We ran DFT (PBE) on GeSn2N4 (I-42d) (at 8 GPa) (remark: without LO-TO splitting) and found that its highest zone-center phonon is 753 cm⁻¹.
We ran DFT (PBE) on HfTiSSe3 (P3m1) (remark: doubtful: it includes the strain energy of another functional's geometry) and found that its formation energy is -1.27 eV per atom.
When Cd5MgS6 (P31m, no. 157) is calculated with hybrid DFT (HSE06), the computed band gap is 2.36 eV.
When ordered CdS0.5Se0.5 (P3m1, no. 156) (constrained to the Hg2SSe lattice) is calculated with DFT (LDA), the bulk modulus is 55 GPa.
When VLi3F7 (R3m, no. 160) is calculated with DFT (r2SCAN), the largest spin moment on one atom is 0.970 μB.
When Sc2O2Se (I4/mmm, no. 139) is calculated with MACE-MPA-0 (machine-learned potential), the volume is 14.9 Å³ per atom.
We ran DFT (PBE) on ordered Ga0.4Al0.6P0.4As0.6 (Imm2, no. 44) (-3% (100) biaxial strain, out-of-plane dimension fixed) and found that its mean distance to the nearest neighbour is 2.368 Å, its shortest distance from As to its first shell of neighbours is 2.415 Å and its longest distance from As to its first shell of neighbours is 2.432 Å.
When Al2GaP3 (P3m1, no. 156) (ε_biax = -1% in the (11-20) plane) is calculated with DFT (PBEsol), the strain normal to the (11-20) plane is 0.652 %.
We ran DFT (LDA) on Cu11Ag3Co2 (P3m1, no. 156) and found that its magnetic moment is 0.18 μB per atom.
When AgAu (Pm, no. 6) is calculated with DFT (PBEsol), the volume is 16.8 Å³ per atom.
We ran HSE06@PBE on In2GaAlN4 (P3m1) and found that its computed smallest direct gap is 1.383 eV.
As measured, unstrained NbYO4 (C2/c) has an optical gap of 4.3 eV (luminescence excitation spectrum). When NbYO4 (Cmmm, no. 65) (constrained to the BiNbO4 lattice) is calculated with mBJ, the computed smallest direct gap is 3.186 eV.
When shandite-type Ni3Pb2Se2 (R-3m) (+0.75% biaxial strain in the (10-10) plane) is calculated with DFT (PBEsol), the computed band gap is 0.00 eV.
We ran DFT (PBEsol) on GaW3N (Pm-3m, no. 221) (-2.4% axial strain in the [001] direction) and found that its density of states within about 0.2 eV of the Fermi level is 0.462 states/eV per atom, its energy relative to the unstrained cell is 13.69 meV/atom and its uniaxial stress, positive in tension is -13.72 GPa.
When MoBiCrSb3 (Pm, no. 6) (-1.2% axial strain in the [100] direction) is calculated with PW91 (remark: doubtful), the volume is 25.4 Å³ per atom.
In experiments on TiBaO3 (P4mm), the highest zone-centre phonon is 515 cm⁻¹ (single crystal, Raman). When tetragonal perovskite TiBaO3 is calculated with MACE-MPA-0 (machine-learned potential) (remark: without LO-TO splitting), the highest zone-center phonon is 554 cm⁻¹.
We ran PBE+D3 on Hg2H (P-3m1, no. 164) and found that its volume is 18.4 Å³ per atom.
We ran LDA+U on LaIn3 (Pm-3m) (remark: doubtful) and found that its mean Fermi velocity is 5.803 10⁵ m/s.
We ran PET-OMat-S (machine-learned potential) on VWHfC3 (P-3m1, no. 164) (P-3m1 chemical order, 33% hetero-pairs) and found that its formation energy is -0.43 eV per atom.
When ScAlO3 (R3c) is calculated with DFT (PBE), the formation energy is -3.29 eV per atom.
We ran SevenNet-l3i5+D3(BJ) (machine-learned potential) on M'-TaYO4 (P2/c, no. 13) (relaxed from the Pc structure) and found that its energy relative to the P2/c structure is 0.00 meV/atom.
We ran LAK on ordered Ge0.5Si0.5O2 (P-42_1m, no. 113) and found that its formation energy is -2.33 eV per atom.
When ordered Rb0.5K0.5H2N (Pm, no. 6) is calculated with GW (G0W0@PBEsol), the computed smallest direct gap is 4.574 eV.
When InLiO2 (I4_1/amd, no. 141) (-1% axial strain in the [001] direction) is calculated with LDA (VWN), the computed smallest direct gap is 2.581 eV.